[r²SCAN] Mg2CdZnTe4 (space group Pmm2) (remark: without LO-TO splitting): top zone-centre optical mode = 264 cm^-1
[PBEsol] ScTe (space group P63/mmc), +0.8% biaxial strain in the (0001) plane (remark: without LO-TO splitting): top zone-centre optical mode = 230 cm^-1
[PBEsol] trigonal Mn2NiPt9 (space group P-3m1) (remark: without LO-TO splitting): top zone-centre optical mode = 216 cm^-1
[PBEsol] tetragonal Si2Sn (space group I-4m2) (remark: without LO-TO splitting): top zone-centre optical mode = 434 cm^-1
[PET-OMAD-S (machine-learned potential)] orthorhombic AlCo2NiPtSi (space group I2_12_12_1) (remark: without LO-TO splitting): top zone-centre optical mode = 437 cm^-1
[PET-OMAD-S (machine-learned potential)] orthorhombic CuSc4Sn4Zn3 (space group Imm2) (remark: without LO-TO splitting): top zone-centre optical mode = 246 cm^-1
[r²SCAN] orthorhombic Mg5Se4Te (space group Immm) (remark: without LO-TO splitting): top zone-centre optical mode = 296 cm^-1
[r²SCAN] trigonal Bi2Br9Cs3, biaxially strained by -3% in the (0001) plane (remark: without LO-TO splitting): top zone-centre optical mode = 195 cm^-1; vs measured: unstrained Bi2Br9Cs3 (vacancy-ordered layered perovskite, P-3m1): highest zone-centre phonon = 190 cm⁻¹ (300 K, Raman spectroscopy)